Computed values

Li3NiCoMnO6 (space group C2); B3LYP; computed direct gap Eg^dir: 3.74 eV
melilite-type Ca2MgSi2O7; BLYP (remark: of the electrons alone, at long wavelengths); refractive index (RI): 1.68; optical anisotropy Δn: 0.0141; vs experiment: refractive index 1.633 (akermanite, at 589 nm), size of the birefringence 0.006 (åkermanite)
Ba5In4Te4S7 (space group Imm2); PBE+D3; cell parameter a: 4.377 angstrom; lattice parameter b: 38.909 angstrom; c-axis length: 7.320 angstrom; vs experiment: a = 4.376, b = 39.11, c = 7.345 Å (293 K, diffraction, on the paper's own axes)
K2Au2SnS4 (space group P-1); r2SCANh; computed direct gap Eg^dir: 2.99 eV
Li2In2SiS6 (space group Cc), r2SCAN-optimized structure; B3LYP; computed direct gap Eg^dir: 3.56 eV; vs experiment: band gap 3.61 eV
GaNb4S8 (space group F-43m); r2SCAN; E_coh: 5.19 eV/atom
hexagonal close-packed Zn; r2SCAN; atomic volume: 14.5 Å^3/atom; vs experiment: volume 15.21 Å³/atom (diffraction)
NbFeSb half-Heusler; HSEsol; atomic volume: 16.6 Å^3/atom
Cs2Sb (space group Pnma); BLYP; E_f: -0.44 eV/atom
CdSc2S4 (space group Fd-3m); MS2; cell parameter a: 10.768 angstrom; vs experiment: a = 10.733 Å (spinel)
B6O (space group R-3m); BEEF-vdW; atomic volume: 7.4 Å^3/atom; vs experiment: volume 7.37 Å³/atom (diffraction)
MoSi2-type Hf2Cu (space group I4/mmm); r2SCAN+rVV10; cell parameter a: 3.147 angstrom; c-axis length: 11.093 angstrom; vs experiment: a = 3.17, c = 11.133 Å (MoSi2 type)
CsSCN (space group Pnma); HSEsol; computed band gap: 5.42 eV
rhombohedral TiF3 (space group R-3c); vdW-DF2; E_f: -3.64 eV/atom; vs experiment: formation enthalpy -1435 kJ/mol (298 K)
GdB6 (space group Pm-3m); r2SCAN+D4; elastic constant C33: 498 GPa; elastic constant C44: 56.2 GPa; elastic constant C66: 56.2 GPa; vs experiment: C44 42 GPa (single crystal, 200 K, ultrasonic)
rock-salt MnO (space group Fm-3m); BLYP; cell parameter a: 4.485 angstrom; vs experiment: a = 4.43 Å (rock salt, powder, 293 K, paramagnetic)
FeSi-type CrSi; B3LYP; net magnetization: 0.26 μB per atom
tetragonal BiOBr, r2SCAN+rVV10 optimized structure; HISS; computed band gap: 3.48 eV; vs experiment: band gap 2.8 eV
orthorhombic GdFeO3; rev-vdW-DF2; isotropic shear modulus: 71.8 GPa; Young's modulus of a randomly oriented polycrystal: 189 GPa; aggregate Poisson's ratio: 0.319; elastic constant C11: 262 GPa; elastic constant C12: 142 GPa; elastic constant C13: 133 GPa
NaCl-type HfC; SCAN; bulk modulus B0: 255 GPa; vs experiment: bulk modulus 241 GPa (298 K)
perovskite KZnF3 (space group Pm-3m); MS2; atomic volume: 13.2 Å^3/atom; vs experiment: volume 13.29 Å³/atom (diffraction)
RhGa3 (space group P42/mnm); rVV10; cell parameter a: 6.612 angstrom; c-axis length: 6.774 angstrom; vs experiment: a = 6.481, c = 6.527 Å (powder XRD)
wolframite-type MgWO4 (space group P2/c); HSEsol (remark: without LO-TO splitting); highest-frequency Γ mode without LO–TO splitting: 953 cm^-1; vs experiment: highest zone-centre phonon 916.8 cm⁻¹ (wolframite, single crystal, Raman scattering)
zircon-type LuPO4 (space group I41/amd); MS2; cell parameter a: 6.810 angstrom; c-axis length: 5.940 angstrom; vs experiment: a = 6.783, c = 5.947 Å (diffraction)